DFT results

| Crystal | Space group | measured | Method | Bulk modulus [GPa] |
|---|---|---|---|---|
| ScBO3 | Pnma | ScBO3 (R-3c): bulk modulus 166 GPa (synchrotron powder XRD in a diamond anvil cell at room temperature) | r2SCAN meta-GGA | 167 |
| hafnium nitride (Hf$_{3}$N$_{4}$) | Imma | Hf3N4 (phase not stated): bulk modulus 227 GPa | DFT (PBEsol) | 224 |
| SrRuO4 | I41/a | - | r2SCAN meta-GGA | 73 |
| thallium silicide (TlSi$_{9}$) | R$\bar{3}$m | - | r²SCAN+rVV10 | 85 |
| magnesium carbide (MgC$_{2}$) | P4$_{2}$/mnm | - | r2SCAN meta-GGA | 83 |
| Mn11O12 | P4/nmm | - | r²SCAN+U | 150 |
| Al2 C7 O1 Si6 | Pmc2$_{1}$ | - | r2SCAN meta-GGA | 211 |
| Al1 Be6 Cu1 Mg4 Te16 Zn4 | I$\bar{4}$ | - | r2SCAN meta-GGA | 49 |
| Ra-Pt compound RaPt$_{2}$ | P6/mmm | - | r²SCAN+rVV10 | 87 |
| hafnium sulfide (HfS$_{2}$) | Pnma | HfS2 (P-3m1): bulk modulus 31.9 GPa | r²SCAN+rVV10 | 43 |
| Th5Ag2Bi | I4/mcm | - | r2SCAN meta-GGA | 75 |
| iron nickel silicide (FeNi$_{2}$Si$_{3}$) | P$\bar{3}$m1 | - | r2SCAN meta-GGA | 202 |
| zinc titanium nitride (Zn$_{2}$Ti$_{4}$N$_{3}$) | P$\bar{3}$m1 | - | r2SCAN meta-GGA | 173 |
| Ac-Mg-Ir compound Ac$_{3}$MgIr | Imm2 | - | r²SCAN+rVV10 | 43 |
| K1 Li2 Sb1 Te4 | I$\bar{4}$2m | - | r²SCAN+rVV10 | 20 |
| B3 N4 Nd1 | P$\bar{6}$2c | - | r2SCAN meta-GGA | 255 |